Simulation summary

Within r2SCAN+rVV10, InGeTe (R3̄m) is found to have a volume of 31.1 Å³ per atom.
Within r2SCAN+rVV10, MoCoSe₄ (Cm) is found to have a volume of 19.7 Å³ per atom.
As measured, SrO (Fm-3m) has a volume of 17.01 Å³/atom (diffraction). SrO (P6₂22) was studied in r2SCAN, where its volume equals 18.8 Å³ per atom.
Within r2SCAN+rVV10, Cd₃PtO₆H₆F₂ (C2/m) is found to have a volume of 12.4 Å³ per atom.
Within r2SCAN+rVV10, AgMoAsS (P3̄m1) is found to have a volume of 18.6 Å³ per atom.
SbSiSe₄ (R3̄m) was studied in r2SCAN+rVV10, where its volume equals 24.1 Å³ per atom.
SrPtAs2O5 (Pnma) was studied in r2SCAN, where its volume equals 16.2 Å³ per atom.
BiMo₃ (Pmma) was studied in r2SCAN+rVV10, where its volume equals 20.0 Å³ per atom.
Within r2SCAN, SnGe5Si (C2) is found to have a volume of 23.9 Å³ per atom.
Within r2SCAN+rVV10, InHg₂LiS₄ (I4̄) is found to have a volume of 23.9 Å³ per atom.
Ga₂SrBaSe₅ (C2/c) was studied in r2SCAN, where its volume equals 29.2 Å³ per atom.
Within r2SCAN, SnInAu₂ScTh (P3m1) is found to have a volume of 23.4 Å³ per atom.
Within r2SCAN+rVV10, GeV3OS4 (C2/m) is found to have a volume of 15.9 Å³ per atom.
Experiment gives Ti2O3 (R-3c) a volume of 10.53 Å³/atom (diffraction). Within r2SCAN+U+rVV10, Ti₂O₃ (C2/c) is found to have a volume of 10.6 Å³ per atom.
TlRbO₂ (Fdd2) was studied in r2SCAN, where its volume equals 19.2 Å³ per atom.
Within r2SCAN+rVV10, Ni3V5Te8 (Pm) is found to have a volume of 22.5 Å³ per atom.
Within r2SCAN+U, GaNiO₃ (R3m) is found to have a volume of 10.0 Å³ per atom.
Experiment gives WCuO4 (P-1) a volume of 11.10 Å³/atom (diffraction). monoclinic wolframite-type WCuO₄ was studied in r2SCAN+U, where its volume equals 10.9 Å³ per atom.
Within r2SCAN, WVSi₂ (Pmma) is found to have a volume of 13.7 Å³ per atom.
Al₃LaN₄ (I4̄2m) was studied in r2SCAN, where its volume equals 12.5 Å³ per atom.
Within r2SCAN, ZrGe₂N₄ (P2₁/m) is found to have a volume of 12.9 Å³ per atom.
Within r2SCAN+rVV10, Sr12Pb4Po3Te13 (R3m) (no spin) is found to have a volume of 37.1 Å³ per atom.
Within r2SCAN+rVV10, BeHgO₂ (Immm) is found to have a volume of 13.9 Å³ per atom.
Within r2SCAN, BiCuO2F (P4mm) is found to have a volume of 13.8 Å³ per atom.